{"compound": "SnF4", "space_group": "#139", "method": "BLYP", "formation energy [eV/atom]": -2.35, "experiment": "formation enthalpy -1171 kJ/mol"}
{"compound": "Tl2TeBr6", "space_group": "#128", "method": "optB88-vdW", "formation energy [eV/atom]": -0.64}
{"compound": "cubic Cs2KMnF6", "method": "MS2", "formation energy [eV/atom]": -2.78}
{"compound": "Cr2SiO4", "space_group": "#70", "method": "r²SCAN", "formation energy [eV/atom]": -2.34}
{"compound": "half-Heusler ZrCoSb", "space_group": "F-43m", "method": "LDA", "formation energy [eV/atom]": -0.86}
{"compound": "β-CdP2", "method": "PBE0", "formation energy [eV/atom]": -0.20}
{"compound": "Ba4Ru3O10", "space_group": "#64", "method": "SCAN", "formation energy [eV/atom]": -2.20}
{"compound": "Tl6SI4", "space_group": "#128", "method": "PBE", "formation energy [eV/atom]": -0.59, "experiment": "formation enthalpy -0.5607 eV/atom (298 K, EMF)"}